Pt2Se [P21/m] | r²SCAN+rVV10 | atomic volume: 18.3 Å3/atom
marcasite-type FeSe2 [Pnnm] | DFT (PBEsol) | atomic volume: 15.9 Å3/atom [measured: volume = 16.58 Å³/atom (diffraction)]
VCrGe₂ [Pbam] | r2SCAN meta-GGA | atomic volume: 14.7 Å3/atom
gamma-LiV₂O₅ | r²SCAN+U | atomic volume: 11.6 Å3/atom [measured: volume = 11.66 Å³/atom (diffraction)]